Calculated properties

Calculations on W3Ag in P2/m (at 7.5 GPa) with MACE-MPA-0 (machine-learned potential) yield a V/N of 16 Å3/atom. With GGA-PBEsol, we obtain for ordered Cd0.5Zn0.5In2O4 in F-43m a length of lattice vector a of 9.078 angstrom, a calculated density of 6.793 g/cc and a nearest-neighbor distance averaged over all atoms of 2.128 angstrom. With GGA-PBEsol, we obtain for ordered Cd0.5Zn0.5Se0.5Te0.25S0.25 in P3m1 a modulus of rigidity (Hill average) of 19.00 GPa, a Hill-averaged Young's modulus of 51.07 GPa, an elastic stiffness coefficient c11 of 78.04 GPa, an elastic stiffness coefficient c12 of 42.55 GPa, an elastic stiffness coefficient c13 of 37.03 GPa and an elastic stiffness coefficient c33 of 103.3 GPa. Calculations on HfSi2 in Fm-3m with LDA yield an E_form of 0.2 eV per atom. Calculations on Bi-IV in Cmce (+1.6% biaxial strain in the (001) plane) with GGA-PBEsol yield a maximum first-shell Bi–neighbour separation r_max of 3.776 angstrom and a relative change in the (001) interplanar spacing of -1.090 %. Calculations on NiAs-type AuSn with PBE+rVV10L yield a V/N of 23 Å3/atom. Measurements on it find a volume of 22.35 Å³/atom (diffraction). Calculations on LiLaV2O7 in I-4m2 (fixed LiLaNb2O7 cell) with GGA-PBEsol (remark: doubtful: the gap is so narrow that the bands may be inverted) yield a CBM effective mass of 0.41 m_e. With r²SCAN, we obtain for Ca2PbO4 in Pbam a V/N of 14 Å3/atom. Experimentally, Ca2PbO4 (Pbam) has a volume of 13.73 Å³/atom (diffraction). Calculations on In3PAsBi in Pm with MACE-MPA-0 (machine-learned potential) yield an E_form of -0.1 eV per atom. With PBE+U, we obtain for LiFeZrO4 in Imma a V/N of 12 Å3/atom. Calculations on Hf2ZrS5Te in P3m1 (+0.8% equibiaxial strain in (0001)) with PBE+D3(BJ) yield a length of lattice vector a of 3.669 angstrom, a c-axis lattice parameter of 17.68 angstrom, a calculated density of 5.929 g/cc, a nearest-neighbor distance averaged over all atoms of 2.584 angstrom, a smallest first-neighbour distance of sulfur of 2.510 angstrom and a maximum first-shell S–neighbour separation r_max of 2.573 angstrom. Calculations on IrCuAl2 in Cmme (+1.2% equibiaxial strain in (010)) with GGA-PBEsol yield a D(E) averaged from about 0.2 eV below to about 0.2 eV above E_F of 0.087 states/eV per atom, a strain energy E_s of 4.380 meV/atom and an average in-plane stress (tensile positive) of 4.410 GPa. Calculations on ordered PbS0.2Te0.8 in I4/mmm (under 2 GPa pressure) with CHGNet 0.3.0 (machine-learned potential) yield a V/N of 32 Å3/atom. Calculations on GeSi3 in P2/m (-0.5% uniaxial strain along [100]) with HSE06@PBE yield a calculated bandgap of 0.7 eV. With LDA, we obtain for MnP-type CrP in Pnma (+1.5% equibiaxial strain in (001)) a V/N of 12 Å3/atom. As measured, unstrained CrP (Pnma) has a volume of 12.47 Å³/atom (diffraction). Calculations on CdZrCSe in P3m1 with GGA-PBEsol (remark: without LO-TO splitting) yield a maximum zone-center phonon frequency (no LO-TO splitting) of 737 1/cm. Calculations on InGaPSb in P3m1 (+2.4% biaxial strain in the (0001) plane) with GGA-PBE yield a length of lattice vector a of 4.393 angstrom, a c-axis lattice parameter of 7.000 angstrom, a calculated density of 4.788 g/cc, a nearest-neighbor distance averaged over all atoms of 2.543 angstrom, a smallest first-neighbour distance of antimony of 2.698 angstrom and a maximum first-shell Sb–neighbour separation r_max of 2.875 angstrom. With MACE-MPA-0 (machine-learned potential), we obtain for Bi2FeAlO6 in R3 a compression modulus of 105 GPa. With GGA-PBEsol, we obtain for MoCoSi in Amm2 a V/N of 12 Å3/atom. With r²SCAN, we obtain for tetragonal Ru2Ge3 (+1.5% equibiaxial strain in (001)) a relative change in the (001) interplanar spacing of -1.267 %. Calculations on PtAs2O6 in P-31m with GGA-PBEsol yield an E_form of -0.9 eV per atom. Calculations on ZnTiIr2 in Fm-3m with r2SCAN+SOC yield a calculated bandgap of 0.0 eV. With PBE+D3(BJ), we obtain for AgNa2N in P4/mmm a V/N of 23 Å3/atom. With PET-MAD-S 1.6 (machine-learned potential), we obtain for Ta3AlC2 MAX phase (uniaxially strained by +2% along [0001]) a V/N of 13 Å3/atom. Measurements on unstrained Ta3AlC2 (P63/mmc) find a volume of 13.18 Å³/atom (293 K, diffraction).